{"formula": "FePt2Co2", "sg": "Imm2, No. 44", "xc": "PBEsol", "average volume per atom [Å³ per atom]": 12.7}
{"formula": "NbZr3Se6Te2", "sg": "P3m1", "xc": "r2SCAN+D3(BJ)", "average volume per atom [Å³ per atom]": 25.9}
{"formula": "BiNiNb2", "sg": "P2_1/m, No. 11", "xc": "r2SCAN+SOC", "average volume per atom [Å³ per atom]": 18.3}
{"formula": "CdSnSSe", "sg": "P2/m, No. 10", "xc": "r2SCAN", "average volume per atom [Å³ per atom]": 23.9}
{"formula": "Ir7Ge3Si", "sg": "P-6m2, No. 187", "xc": "HSE06", "average volume per atom [Å³ per atom]": 15.0}
{"formula": "Al4AgNi2", "sg": "R-3m, No. 166", "xc": "MACE-MPA-0 (machine-learned potential)", "average volume per atom [Å³ per atom]": 16.4}
{"formula": "AlB3As4", "sg": "R3m, No. 160", "case": "under uniaxial strain of +1% in the [1-100] direction", "xc": "MACE-MPA-0 (machine-learned potential)", "average volume per atom [Å³ per atom]": 15.9}
{"formula": "D019 InNi3", "case": "at 8 gigapascals", "xc": "PBEsol", "average volume per atom [Å³ per atom]": 12.0}
{"formula": "W2TaS4Se2", "sg": "P3m1, No. 156", "case": "ε_biax = +0.75% in the (0001) plane", "xc": "rev-vdW-DF2", "average volume per atom [Å³ per atom]": 20.0}
{"formula": "ScYTe4", "sg": "C2, No. 5", "xc": "r2SCAN", "average volume per atom [Å³ per atom]": 29.3}
{"formula": "Sn", "sg": "Cmcm, No. 63", "xc": "r2SCAN+D3(BJ)", "average volume per atom [Å³ per atom]": 37.6, "experiment": "Sn (I41/amd): volume 27.05 Å³/atom (diffraction)"}
{"formula": "CoFe2", "sg": "P-3m1, No. 164", "case": "ε_biax = -2.4% in the (0001) plane", "xc": "MACE-MPA-0 (machine-learned potential)", "average volume per atom [Å³ per atom]": 11.4}
{"formula": "CoIr2W", "sg": "Amm2, No. 38", "xc": "MACE-MPA-0 (machine-learned potential)", "average volume per atom [Å³ per atom]": 13.8}
{"formula": "CdAg3", "sg": "Pm-3m, No. 221", "xc": "HSE06", "average volume per atom [Å³ per atom]": 18.4}
{"formula": "ordered CuIn0.25Ga0.25Al0.5S2", "sg": "Amm2, No. 38", "case": "under uniaxial strain of +1% in the [100] direction", "xc": "r2SCAN", "average volume per atom [Å³ per atom]": 19.1}
{"formula": "Nb2CSe2", "sg": "R-3m, No. 166", "case": "ε_biax = +2% in the (0001) plane", "xc": "rev-vdW-DF2", "average volume per atom [Å³ per atom]": 17.7}